Calculated properties

HSE gives InAl3PSb3 (#160) a unit cell dimension a of 4.317 angstrom, a unit cell dimension c of 42.17 angstrom, a density of 4.333 g/cc, a mean nearest-neighbor separation of 2.577 angstrom, a shortest P nearest-neighbour distance of 2.365 angstrom and a longest P–X distance (X = first-shell neighbor) of 2.615 angstrom. HSE gives ordered Cd0.25Zn0.75Se (#115) (+1.5% biaxial strain in the (110) plane) a unit cell dimension a of 4.089 angstrom, a unit cell dimension c of 11.87 angstrom, a density of 5.227 g/cc, a mean nearest-neighbor separation of 2.507 angstrom, a shortest Se nearest-neighbour distance of 2.485 angstrom and a longest Se–X distance (X = first-shell neighbor) of 2.646 angstrom. r²SCAN gives BaMg2O3 (#71) (at 8 GPa) a unit cell dimension a of 3.524 angstrom, a b of 4.101 angstrom, a unit cell dimension c of 10.34 angstrom, a density of 5.200 g/cc, a mean nearest-neighbor separation of 2.108 angstrom and a shortest Mg nearest-neighbour distance of 1.977 angstrom. In experiments on unstrained NiSe2 (Pa-3), the density is 6.7948 g/cm³ (300 K). r2SCAN+D3(BJ) predicts that NiSe2 (#164) (+1.2% biaxial strain in the (0001) plane) has a unit cell dimension a of 3.584 angstrom, a unit cell dimension c of 4.890 angstrom, a density of 6.614 g/cc, a mean nearest-neighbor separation of 2.392 angstrom, a shortest Ni nearest-neighbour distance of 2.392 angstrom and a longest Ni–X distance (X = first-shell neighbor) of 2.392 angstrom. r²SCAN predicts that Co3Ga2Ge (#65) has a unit cell dimension a of 4.045 angstrom, a b of 12.15 angstrom, a unit cell dimension c of 2.858 angstrom, a density of 9.193 g/cc and a mean nearest-neighbor separation of 2.448 angstrom. r²SCAN predicts that SnGeO4 (Pnc2) has a unit cell dimension a of 4.994 angstrom, a b of 4.553 angstrom, a unit cell dimension c of 5.536 angstrom, a density of 6.736 g/cc and a mean nearest-neighbor separation of 1.889 angstrom. r²SCAN predicts that CaPdRuGe2 (I-4m2) has a unit cell dimension a of 4.153 angstrom, a unit cell dimension c of 10.53 angstrom, a density of 7.183 g/cc, a mean nearest-neighbor separation of 2.612 angstrom and a mean separation ⟨d⟩ between germanium and its 5 closest neighbors of 2.493 angstrom. r2SCAN+D3(BJ) gives Zr2SnPtSe8 (#156) a unit cell dimension a of 3.774 angstrom, a unit cell dimension c of 23.94 angstrom, a density of 6.344 g/cc, a mean nearest-neighbor separation of 2.649 angstrom, a shortest Se nearest-neighbour distance of 2.523 angstrom and a longest Se–X distance (X = first-shell neighbor) of 2.699 angstrom. As measured, InGaZnO4 (R-3m) has a density of 6.1 g/cm³ (single crystal, epitaxial film, X-ray reflectivity). r²SCAN predicts that InGaZnO4 (#74) has a unit cell dimension a of 6.029 angstrom, a b of 6.185 angstrom, a unit cell dimension c of 8.640 angstrom, a density of 6.472 g/cc and a mean nearest-neighbor separation of 2.019 angstrom. As measured, InSb (F-43m) has a density of 5.76 g/cm³ (solid at its melting point). As measured, InSb (P63mc) has a = 4.571, c = 7.522 Å (nanostructure, X-ray diffraction). r²SCAN predicts that wurtzite InSb (#186) has a unit cell dimension a of 4.623 angstrom, a unit cell dimension c of 7.610 angstrom, a density of 5.578 g/cc and a mean nearest-neighbor separation of 2.836 angstrom. HSE gives YGa2AlN4 (Pmm2) a unit cell dimension a of 3.292 angstrom, a b of 6.840 angstrom, a unit cell dimension c of 4.444 angstrom, a density of 5.167 g/cc, a mean nearest-neighbor separation of 1.958 angstrom and a mean separation ⟨d⟩ between gallium and its 4 closest neighbors of 1.984 angstrom. GGA-PBEsol predicts that NaTlSe2S (#8) has a unit cell dimension a of 8.850 angstrom, a b of 7.344 angstrom, a unit cell dimension c of 4.241 angstrom, a density of 5.249 g/cc, a mean nearest-neighbor separation of 2.554 angstrom and a mean shortest distance from S to any other atom of 2.274 angstrom. r²SCAN gives CsKBrI (#160) a unit cell dimension a of 5.055 angstrom, a unit cell dimension c of 25.24 angstrom, a density of 3.378 g/cc, a mean nearest-neighbor separation of 3.498 angstrom and a mean separation ⟨d⟩ between bromine and its 6 closest neighbors of 3.521 angstrom. r²SCAN gives Ti3TaNb2W3Al3 (#44) a unit cell dimension a of 4.526 angstrom, a b of 13.57 angstrom, a unit cell dimension c of 6.404 angstrom, a density of 9.648 g/cc, a mean nearest-neighbor separation of 2.768 angstrom and a shortest Ta nearest-neighbour distance of 2.769 angstrom. r²SCAN predicts that La4PAsSb2 (#10) (-0.5% uniaxial strain along [001]) has a unit cell dimension a of 7.764 angstrom, a b of 4.480 angstrom, a unit cell dimension c of 7.770 angstrom, a density of 5.892 g/cc, a mean nearest-neighbor separation of 3.128 angstrom and a shortest As nearest-neighbour distance of 3.109 angstrom. HSE06+D3 predicts that GaCl2I (#12) (at 3 GPa) has a unit cell dimension a of 11.27 angstrom, a b of 6.871 angstrom, a unit cell dimension c of 7.054 angstrom, a density of 3.906 g/cc, a mean nearest-neighbor separation of 2.245 angstrom and a shortest I nearest-neighbour distance of 2.450 angstrom.